Calculated properties

With GGA-PBE, we obtain for α-Fe a volume of 11 Å³/atom. Experiment gives it a volume of 11.78 Å³/atom (diffraction).
With rev-vdW-DF2, we obtain for HfSiCSn (R3m, no. 160) a heat of formation of 0.3 eV/atom.
With PBE+D3(BJ), we obtain for sodium zinc oxide (NaZnO4) (P2/m, no. 10) (remark: doubtful: it includes the strain energy of another functional's geometry) a heat of formation of -0.8 eV/atom.
With HSE06+D3(BJ), we obtain for beryllium zinc sulfide (BeZnS2) (R3m, no. 160) (+3% biaxial strain in the (0001) plane, other dimensions held) a calculated band-gap energy of 4.1 eV.
With GFN1-xTB (tight binding), we obtain for Pb8S2Se3Te3 (Pmm2) a volume of 28 Å³/atom.
With GGA-PBEsol, we obtain for zirconium niobium nitride (ZrNb2N3) (P-3m1, no. 164) (at 8 GPa) a cell parameter a of 3.111 angstrom, a lattice parameter c of 7.601 angstrom, a mass density of 8.314 g/cc, a mean nearest-neighbour (NN) spacing of 2.190 angstrom, a smallest first-neighbour distance of niobium of 2.181 angstrom and a maximum first-shell bond length around niobium of 2.182 angstrom.
Calculations on InAl3B2N6 (P3m1) with rev-vdW-DF2 yield a heat of formation of -0.8 eV/atom.
Calculations on Ti3CN2 (Cmmm, no. 65) with LDA (VWN) yield a DOS within ~0.4 eV of E_F of 0.353 states/eV per atom.